| compound | symmetry | case | theory | remark | result | experiment |
|---|---|---|---|---|---|---|
| ScPtCuIn | F-43m | with the lattice vectors of ScPtPdIn | BEEF-vdW | without LO-TO splitting | top zone-centre optical mode 197 1/cm | - |
| MgVO3 | Cmcm | -3% [001] uniaxial strain | AM05 | - | magnetic moment per atom 0.20 μB per atom | - |
| Lu3Ni2Au | P4/mmm | - | HSE06 | - | lowest Γ-point phonon frequency excluding acoustic modes (imaginary reported as negative) 45.09 1/cm | - |
| Ac4N2Te3 | C2/m | - | r2SCAN | without LO-TO splitting | top zone-centre optical mode 531 1/cm | - |
| TiNbSiC | P6_3mc | - | LDA | - | E_form -0.75 eV/atom | - |
| BaInGa3 | I-4m2 | - | r2SCAN | - | lowest Γ-point phonon frequency excluding acoustic modes (imaginary reported as negative) 50.44 1/cm | - |
| Y3Co2Ga | P4/mmm | - | HSE03 | - | D(E) averaged from about 0.2 eV below to about 0.2 eV above E_F 0.476 states/eV per atom; maximum atom-resolved spin moment 1.699 Bohr magnetons | - |
| Hf2Zr2O | P4/mmm | - | MACE-MPA-0 (machine-learned potential) | - | E_form -1.14 eV/atom | - |
| scandium trialuminide | R-3m | - | PBEsol | - | atomic volume 16.9 Å³ per atom | - |
| La2In2TeSe3 | Pm | - | optPBE-vdW | - | atomic volume 28.5 Å³ per atom | - |
| CuPt7Ge2 | Cm | - | PBEsol | - | computed bandgap 0.00 eV | - |
| monoclinic HfO2 | P21/c | - | r2SCAN | - | lattice constant a 5.093 Å; lattice parameter b 5.159 Å; c-axis lattice parameter 5.269 Å; ρ 10.24 g/cm3; β (conventional cell) 99.49 degrees; longest Hf–neighbour distance in the first coordination sphere 2.237 Å | a = 5.116, b = 5.172, c = 5.295 Å (on the paper's own axes), density = 10.108 g/cm³ (monoclinic, baddeleyite type, 298 K, X-ray density) |
| Au2AgCoIn2 | C2 | - | PBEsol | not the ground state | E_form 0.08 eV/atom | - |
| RbGeH2 | C2 | - | PBEsol | - | E_form -0.15 eV/atom | - |
| Zr2WSi2 | P4/mbm | - | mBEEF | - | atomic volume 16.7 Å³ per atom | - |
| Ir2SeSF2 | Pm | - | HSE06+D3 | - | maximum zone-centre phonon frequency ω_max of the modelled cell 449.9 1/cm; ΔE_mix vs. R3m IrSF and R3m IrSeF -0.025 meV atom⁻¹ | - |